- L12 Fe3Pt (Pm-3m): DFT (PBEsol) formation energy -0.01 eV/atom
- YAg₂ (I4/mmm): optB86b-vdW formation energy -0.36 eV/atom; vs experimental value: formation enthalpy = -0.2757 eV/atom (high-temperature direct synthesis calorimetry)